Simulation summary

Crystal; Space group; System; Functional; Remark; Result; experiment
barium gold germanide (Ba3Au2Ge4); C2/m; neutral interstitial He atom, 27-atom supercell, referenced to the pure elements; r²SCAN+SOC; doubtful: it includes the strain energy of another functional's geometry; defect formation enthalpy ΔHf 0.77 eV; -
Y6AsSe5(010) surface; C2/m; slab thickness = 12.1 Å; HSE12s; doubtful: it includes the strain energy of another functional's geometry; E_surf 0.87 J/m²; -
strontium platinum gallium germanide (SrPt2GaGe); P4/nmm; (100)-oriented surface, slab thickness = 8.6 Å; r2SCAN meta-GGA; -; computed energy gap 0.00 eV; -
Ir3Ga2Al intermetallic; P4/mmm; Ga-site Si, 1 of 8 replaced; BEEF-vdW; -; substitutional energy 0.08 eV; -
YScCu intermetallic; I4mm; neutral Y-on-Cu antisite defect, supercell of 27 atoms; r²SCAN+SOC; -; N(E) within ~0.4 eV of EF 1.044 states/eV per atom; -
Heusler ZrAu2In; Fm-3m; neutral Au-on-Zr antisite defect, 32-atom supercell, referenced to the pure elements; HSE06 hybrid DFT; doubtful: it includes the strain energy of another functional's geometry; defect formation enthalpy ΔHf 2.08 eV; -
full-Heusler Co2FeAl; -; Al-site W, 1 of 8 replaced; HSE06 hybrid DFT; -; "N(E) within ~0.4 eV of EF 0.209 states/eV per atom; spin polarization near EF 36.98 %; M_tot per cell 43 μ_B; highest spin magnetic moment among all atomic sites 3.240 μ_B"; -
Te2Se; -; neutral vacancy on the Te sublattice (6-fold site) in a sheet, supercell of 48 atoms; DFT-LDA; doubtful: the cells may differ in a second way, such as a distortion that only some of them made, so their differences needn't come from the stated change; electron affinity (EA) 5.03 eV; -
wurtzite GaP; -; -; DFT-LDA; -; "computed width of the largest electronic gap close to EF 1.291 eV; computed electronic gap between occupied and empty levels 1.291 eV"; GaP (P63mc): band gap = 2.19 eV (nanostructure, film, 10 K, photoluminescence excitation)
titanium copper antimonide (Ti5CuSb3); P6_3/mcm; Ti-site Mo (8-fold site), 1 of 20 replaced; GAM; -; N(E) within ~0.4 eV of EF 0.781 states/eV per atom; -
Mg2RhAu4 intermetallic; I4/mmm; neutral vacancy on the Rh sublattice, supercell of 28 atoms; r2SCAN meta-GGA; -; "average outward movement of the atoms coordinating the defect site -0.018 Å; maximum change in position of a host atom 0.026 Å"; -
AgNCO; P2_1/m; Ag-site Pd, 1 of 8 replaced; rVV10; -; "M_tot per cell 1 μ_B; highest spin magnetic moment among all atomic sites 0.471 μ_B"; -
Mg5Al9; R-3m; neutral Mg-on-Al antisite (site 1 of 3), 56-atom cell; r2SCAN meta-GGA; -; "average outward movement of the atoms coordinating the defect site 0.074 Å; maximum change in position of a host atom 0.090 Å"; -
InGa2BAs4(010) surface; Cm; slab thickness = 9.8 Å; r2SCAN meta-GGA; -; E_surf 0.49 J/m²; -
CaSnP2O8; C2/m; -; r2SCAN meta-GGA; -; "a-axis length 7.991 Å; cell length b 5.277 Å; lattice parameter c 7.184 Å; mass per unit volume 3.825 g/cm³; ⟨dNN⟩ 1.636 Å; average distance d_avg from Ca to the 6 nearest atoms 2.430 Å"; -
Mg2Ni10As3P; C2; -; HSE03; -; N(E) within ~0.4 eV of EF 0.437 states/eV per atom; -
molybdenum vanadium selenide (MoVSe4); Pmma; neutral vacancy on the Se sublattice (next to 1 Mo and 2 V), supercell of 24 atoms; rVV10; -; "average outward movement of the atoms coordinating the defect site 0.192 Å; maximum change in position of a host atom 0.511 Å"; -
TiGe3O8; Pmmm; Ga substituting for Ge (site 2 of 3), 1 in 9; r²SCAN+rVV10; -; substitutional energy 1.28 eV; -
Rh2Zn intermetallic; I4/mmm; (001)-oriented surface, slab thickness = 16.4 Å; r2SCAN meta-GGA; -; N(E) within ~0.2 eV of EF 1.498 states/eV per atom; -
NaYP2O7; P2_1; P-site Ge (site 1 of 2), 1 of 8 replaced; HSE06 hybrid DFT; -; "a-axis length 7.182 Å; cell length b 5.346 Å; lattice parameter c 8.799 Å; ⟨dNN⟩ (dopant site, 4-fold coordination) 1.743 Å; ΔV_atom/V_atom 1.253 %"; -
calcium iron nitride (Ca2FeN2); C2/m; N-site S (next to 2 Fe), 1 of 12 replaced; r²SCAN+rVV10; "not the ground state; doubtful: it includes the strain energy of another functional's geometry"; substitutional energy -0.78 eV; -
hafnium titanium tin sulfide (HfTiSnS6); Cm; -; r²SCAN0; -; computed energy gap 2.22 eV; -
vanadium aluminum germanide (V8AlGe2); C2/m; -; r2SCAN meta-GGA; -; K0 184 GPa; -
scandium manganese cobalt carbide (ScMnCo2C); P4/mmm; -; HSE06 hybrid DFT; -; "N(E) within ~0.4 eV of EF 0.191 states/eV per atom; spin polarization near EF 30.20 %; highest spin magnetic moment among all atomic sites 3.132 μ_B"; -